Computed values

We ran r2SCAN+SOC on NbAu2 (space group Cmmm) and found that its average volume per atom is 17.1 A^3/atom. Experimentally, NbAu2 (P6/mmm) has a volume of 16.89 Å³/atom (diffraction).
We ran PBEsol on the point defect Ag_Cu in SrCu4Sn (space group F-43m) (1-in-16 replacement) and found that its substitution energy is -0.07 eV.
We ran PBEsol on the point defect In_Sn in NiCuSn4 (space group P4/mmm) (1-in-16 replacement) and found that its DOS within ~0.4 eV of E_F is 0.398 states/eV per atom.
We ran r2SCAN on BaSrCrNbO6 (space group F-43m) (remark: not the ground state) and found that its K_0 is 178 GPa.